Simulation summary

Task: estimate the PBE result for AuAg6 (R-3).
Answer: calculated electronic band gap 0.00 eV

Task: estimate the PBE+D3(BJ) result for a sheet of α-SnO (P4/nmm) (3 layers).
Answer: calculated electronic band gap 0.50 eV
Experimentally, SnO (P4/nmm) has an optical gap of 4.2 eV (nanostructure, 1 layer, electron energy-loss onset).

Q: What does PBEsol give for Heusler TiRu2Al (No. 225)?
A: The a-axis lattice constant is 6.026 Å, the mass per unit volume is 8.410 g/cm³, the mean nearest-neighbour (NN) spacing is 2.609 Å and the shortest interatomic distance d_min is 2.609 Å.

Q: What does PBEsol give for NaCl-type holmium bismuthide (remark: doubtful)?
A: The enthalpy of formation is -0.86 eV per atom.
Measurements on it find a formation enthalpy of -224 kJ/mol, or -1.161 eV/atom (powder, 298 K, high-temperature direct synthesis calorimetry).

Q: What does PBE give for rhombohedral LiCo3Fe3Si4 (No. 160)?
A: The atomic volume is 11.6 Å^3/atom.

Q: What does PBEsol+D3 give for a sheet of brucite MgH2O2 (P-3m1) (2 layers)?
A: The energy of cleavage is 1.12 J m⁻².

Q: What does PBEsol give for the point defect V_N^0 (site 2 of 8) in monoclinic ordered Ge0.5Si2.5N4 (No. 6) (cell size N_atoms = 28) (remark: doubtful: the moment doesn't fit the electron count, so bands are partly filled on this k-mesh)?
A: The total spin magnetic moment of the cell is 0.875 Bohr magnetons and the maximum local spin moment is 0.061 Bohr magnetons.

Q: What does r2SCAN give for the (0001) surface of D019 Fe3Ga (P63/mmc) (6.2 Å film) (remark: doubtful: it includes the strain energy of another functional's geometry)?
A: The surface energy is 1.87 J m⁻².

Task: estimate the HSE06@PBE result for the (11-20) surface plane of trigonal ordered CdSe0.5Te0.5 (No. 156) (slab thickness = 8.9 Å).
Answer: calculated min. direct gap 2.226 eV

Q: What does r2SCAN+SOC give for the (001) surface plane of rock-salt hafnium carbide (No. 225) (slab thickness = 11.6 Å)?
A: The mean density of states in a window of roughly ±0.2 eV centred on E_F is 0.124 states/eV per atom.

Q: What does PBE give for the (001) surface plane of B20 manganese monosilicide (slab thickness = 6.8 Å)?
A: The mean nearest-neighbour (NN) spacing is 2.349 Å, the height difference between the highest and lowest nuclei in the film is 5.346 Å and the shortest interatomic distance d_min is 2.327 Å.

Task: estimate the PBE0@PBE result for a sheet of rhombohedral ordered In0.5Ga0.5Se (No. 160) (1 ML) (remark: doubtful).
Answer: E_vac − E_VBM 6.68 eV

Q: What does PBEsol give for Li2AuAlAs2 (R3m)?
A: The enthalpy of formation is -0.44 eV per atom.

Q: What does PBEsol give for a neutral S-on-Se antisite (site 3 of 3) in Cd2Zn2SSe3 (Pm) (32-atom cell, from the pure elements)?
A: The energy of formation is -0.10 eV.

Q: What does LDA give for a sheet of Bi3SbTeSe5?
A: The mixing energy relative to isostructural Bi3SbTe6 and Bi3SbSe6 sheets is 25.81 meV/atom.

Task: estimate the SCAN result for the point defect V_Mg^0 (site 1 of 2) in tetragonal Mg2SnSiN4 (No. 82) (cell size N_atoms = 32).
Answer: total spin magnetic moment of the cell 2 Bohr magnetons and maximum local spin moment 0.368 Bohr magnetons

Q: What does SCAN give for a sheet of hexagonal boron nitride (No. 187) (N = 3 layers)?
A: The calculated min. direct gap is 5.085 eV.
Measurements on BN (hexagonal layered, P63/mmc) find a smallest direct gap of 6.36 eV (film, 300 K, photocurrent excitation spectroscopy).

Q: What does r2SCAN give for a neutral Ru-on-Ni antisite in RuPd2NiGe2 (P-4m2) (24-atom cell)?
A: The mean density of states in a window of roughly ±0.4 eV centred on E_F is 0.746 states/eV per atom.

Task: estimate the PBEsol result for monoclinic Ga5AlN6 (No. 8).
Answer: mean N–neighbor distance (4 nearest neighbors) 1.938 Å

Task: estimate the PBEsol+D3 result for a sheet of In2SbBi (P4mm) (1 layer).
Answer: calculated electronic band gap 0.00 eV

Task: estimate the AM05 result for the (11-20) surface plane of trigonal InGa2SbAs2 (No. 156) (slab thickness = 10.7 Å).
Answer: electron affinity (EA) 3.92 eV

Task: estimate the LDA result for the (11-20) surface plane of rhombohedral LiNbS3 (No. 161) (slab thickness = 6.3 Å).
Answer: E_vac − E_VBM 6.21 eV

Task: estimate the WC result for the (100) surface of In (I4/mmm) (6.7 Å film).
Answer: WF 4.09 eV
In the lab, In (I4/mmm) shows a work function of 4.1 eV.

Q: What does LDA give for rhombohedral MoSeTe (No. 160)?
A: The atomic volume is 22.0 Å^3/atom.

Task: estimate the SevenNet-l3i5 (machine-learned potential) result for hexagonal HfMoN2 (No. 187).
Answer: enthalpy of formation -1.03 eV per atom

Task: estimate the r2SCAN result for the (110) surface plane of α-thorium disilicide (slab thickness = 7.2 Å).
Answer: WF 3.75 eV

Q: What does MACE-MPA-0 (machine-learned potential) give for the point defect Pb_Te^0 (site 2 of 3) in monoclinic PbGe3Te4 (No. 8) (24-atom cell, chemical potentials of the pure elements)?
A: The energy of formation is 1.42 eV.

Task: estimate the vdW-DF-C09 result for Bi2Pd (I4/mmm) (under -1.2% of biaxial strain in the (001) plane).
Answer: mean density of states in a window of roughly ±0.4 eV centred on E_F 0.384 states/eV per atom

Q: What does r2SCAN+D4 give for rhombohedral bismuth telluride (No. 166)?
A: The enthalpy of formation is -0.28 eV per atom.
As measured, Bi2Te3 (R-3m) has a formation enthalpy of -78.7 kJ/mol (hexagonal, 298 K).

Q: What does optB88-vdW give for the (0001) surface plane of hexagonal Co3Si (No. 194) (slab thickness = 5.9 Å) (remark: doubtful: it includes the strain energy of another functional's geometry)?
A: The surface energy is 2.28 J m⁻².

Task: estimate the LDA result for a neutral Cd vacancy in stannite Cu2CdSnS4 (I-42m) (32-atom cell).
Answer: maximum local spin moment 0.000 Bohr magnetons

Q: What does LDA give for the point defect Cu_In^0 in tetragonal AgCuIn4 (No. 97) (24-atom cell, chemical potentials of the pure elements) (remark: doubtful: it includes the strain energy of another functional's geometry)?
A: The energy of formation is 0.87 eV.